At the r²SCAN+rVV10 level, the (010) surface of Ba2NbN3 in C2/c shows a surface energy σ of 0.67 J/m2. According to r²SCAN+rVV10, Co₂SbTe in P6̄m2, no. 187 has a formation energy of -0.04 eV atom⁻¹. According to r²SCAN+rVV10, the (01-18) surface of CuPt-ordered In2SbAs in R3m has a surface energy σ of 0.58 J/m2. According to optB86b-vdW, 2Ha-tantalum diselenide has a magnetization M of 0.00 μB per atom. At the HSE06 with spin-orbit coupling where it matters, over all directions level, Ag₂MgSiO₄ in I4̄, no. 82 shows a me* of 0.41 m_e. According to the study of a molecule's splitting in DFT (r²SCAN, on a path from the gas that only a learned potential relaxed), the (101) La₃ZnO surface in Imma, no. 74 (remark: on the La side of (101)) has a DFT-r2SCAN reaction barrier for H₂ dissociation starting from the free molecule and clean surface of 0 eV. At the DFT (r2SCAN) level, GdCoAl₅ in P4/mmm, no. 123 shows a minimum anti-site pair energy of 2.92 eV. According to band alignment in G0W0 (on r²SCAN's bands), the (100) surface of BeCdSi2P4 in I-4 has a G0W0 ionization potential of 6.27 eV and an EA (G0W0, most stable surface) of 4.03 eV. At the MS2 level, BaPdSi in P2₁3, no. 198 shows a magnetization M of 0.00 μB per atom. At the RPA, on RPBE's structures level, the (310) CeMgRu surface in C2/m, no. 12 shows an adsorption energy of CO in the random phase approximation of -1.97 eV. At the hybrid DFT (HSE06) level, CuHgInTe₃ in I4̄2d, no. 122 shows a magnetization M of 0.00 μB per atom. At the DFT (LDA) level, HfZr₂N in Cmc2₁, no. 36 shows a density of 9.20 g/cm3, an E_hull (compound itself excluded from the hull) of 26 meV atom⁻¹ and a total DOS at the Fermi energy of 0.73 per eV per atom. At the hybrid DFT (HSE06) level, α-MnMoO4-type CrVO4 in C2/m shows a magnetization M of 0.00 μB per atom. At the r²SCAN+rVV10 level, Mn₂Ga₂S₅ in P3̄m1, no. 164 shows an energy cost of exfoliation per unit area (ΔE_exf) of 17.0 meV Å⁻² and an exfoliation energy without dispersion correction of 2.97 meV Å⁻². According to DFT (r2SCAN), the (112) surface of KCd2Ge2 in I4/mmm has a surface energy σ of 0.60 J/m2. At the DFT (r2SCAN) level, CaRh₂O₄ in Pnma, no. 62 shows a V/N of 10.8 A^3/atom. When it is measured, the volume is 10.48 Å³/atom (diffraction). At the learned potential, on a structure that it relaxed and DFT didn't level, the (001) TiCu₂ surface in Cmcm, no. 63 (slab: large) shows a MLIP adsorption energy of H (MLIP-relaxed structure, no DFT relaxation) of -0.50 eV. According to DFT (r2SCAN), La2HfSe5 in Pnma has a shear modulus G of 34 GPa and a Young's modulus E of 88 GPa. At the r²SCAN+rVV10 level, the (010) Na₃AlP₂ surface in Ibam, no. 72 shows an ionization energy of 2.76 eV. At the DFT (r2SCAN) level, NaAg5 in P6/mmm shows a magnetization M of 0.00 μB per atom. At the r²SCAN+rVV10 level, Rb₃OCl in Pnma, no. 62 shows a calculated Eg of 1.84 eV. According to DFT (r2SCAN), CaMg2Ni9 in R-3m has a V/N of 13.1 A^3/atom. At the DFT (r2SCAN) level, ordered Zr₀.₅Ti₀.₅O₂ in P2₁2₁2, no. 18 shows a density of 4.95 g/cm3, an E_hull (compound itself excluded from the hull) of 56 meV atom⁻¹ and an atomisation energy per atom of 7.10 eV atom⁻¹. As measured, Zr0.5Ti0.5O2 (orthorhombic, Pbcn) has a density of 5.15 g/cm³ (theoretical density from unit cell). At the r²SCAN+U level, Sc₇V₉O₂₄ in P1, no. 1 shows a shear modulus G of 84 GPa and a Young's modulus E of 222 GPa. At the RPA on RPBE's orbitals, for r²SCAN's lowest face level, half-Heusler HfCoBi shows an E_surf (RPA) of 1.68 J/m2. According to RPBE, the (100) Fe₁₃Ga₃ surface in Pm3̄m, no. 221 has a DFT-RPBE adsorption energy E_ads of N of -0.96 eV. At the DFT (r2SCAN) level, Ti₃MoAl₂ in P3̄m1, no. 164 shows a formation energy of -0.42 eV atom⁻¹. At the r²SCAN+rVV10 level, Hf₃V₃N in Fd3̄m, no. 227 (treated as non-magnetic) shows a V/N of 15.2 A^3/atom. According to HSE06+D3, Ag₂HgGeSe₄ in I4̄, no. 82 has a V/N of 25.5 A^3/atom. According to derived from a search for surface states (r²SCAN), Ca2V2O7 in P-1 (remark: may differ on a face or cut of like energy) has a fraction of the bulk semilocal band gap retained at the surface of 91 %. At the a learned potential, in random cells that it relaxed and DFT didn't level, KVMoO6 in Pnma (pair: Mo V) shows an E_ord (MLIP energies, cells relaxed with the MLIP and not DFT) of 15 meV atom⁻¹. According to DFT (r2SCAN), Ni₄Al in P4/mmm, no. 123 has a shear modulus G of 102 GPa and a Young's modulus E of 263 GPa.